Calculated properties

According to WC, Ga₃AlN₃Sb (space group Amm2) (remark: doubtful: it includes the strain energy of another functional's geometry) has an enthalpy of formation of -0.12 eV/atom.

Experiment gives CaSi2 (layered Zintl phase, R-3m) a highest zone-centre phonon of 415 cm⁻¹ (powder, Raman spectroscopy). According to GGA-PBEsol, AlB2-type CaSi₂ (remark: without LO-TO splitting) has a highest optical phonon frequency at Γ of 426 cm^-1.

At the r²SCAN level, Ba₂SrMn₂O₈ (space group R3̄m) ((0001) in-plane biaxial strain of +1.5%, no out-of-plane cell relaxation) shows a magnetic moment of 0.31 μB/atom.

At the r²SCAN level, Mg₂InRu₃Ir₃Sn₃ (space group Imm2) shows an average nearest-neighbor distance around In (CN = 8) of 2.734 Å.

According to HSE, KPtO₆I (space group P312) ((112̄0) in-plane biaxial strain of +1.5%, no out-of-plane cell relaxation) has a theoretical band gap E_g of 3.76 eV.

According to PBEsol+SOC, Co₄Rh (space group I4/m) has a magnetic moment of 1.52 μB/atom.

According to HSE06+D3(BJ), SnCl₄ (space group C2/c) (under 3 GPa pressure) has a theoretical smallest valence-to-conduction band gap at the same k-point of 4.440 eV.

According to PET-MAD-S 1.6+D3(BJ) (machine-learned potential), Bi₂OS₂ (space group P4/nmm) (biaxial ε_∥ = +1%, (001) plane) has a strain energy per atom of 2.395 meV atom⁻¹ and an average in-plane stress (tensile positive) of 1.763 GPa.

According to GGA-PBEsol, Hg₃Cd₅S₈ (space group R3m) has a lowest zone-center optical phonon frequency (negative if imaginary) of 16.28 cm^-1, a lattice thermal conductivity at room temperature, averaged over x, y and z of 2.383 W/(m K), a κ_lat ⊥ c at room temperature of 2.683 W/(m K), a lattice thermal conductivity κ_L along c at room temperature of 1.782 W/(m K) and an isotopically pure lattice thermal conductivity κ_pure at room temperature, averaged over x, y and z of 2.423 W/(m K).

At the PET-MAD-S 1.6 (machine-learned potential) level, BAl₃Sb₄ (space group R3m) shows a volume of 26.6 A^3/atom.

At the r²SCAN level, ScSbO₄ (space group Cmmm) shows a conduction-band effective mass of 0.36 m_0.

According to GGA-PBEsol, Mn₂FeNi (space group Pmm2) has an enthalpy of formation of -0.01 eV/atom.

At the GGA-PBEsol level, KCa₄Sb₃ (space group P4/mmm) (remark: without LO-TO splitting) shows a highest optical phonon frequency at Γ of 210 cm^-1.

According to PBEsol+DMFT, MnRhPtAl (space group F4̄3m) has a largest persistent d-electron local moment in the paramagnet of 3.907 μB and a maximum instantaneous local moment of a d shell of 4.012 μB.

According to HSE, Ga3AlP3N (space group Pm) has an enthalpy of formation of -0.48 eV/atom.

According to HSE, BaSnF₆ (space group R3̄m) has a volume of 15.4 A^3/atom.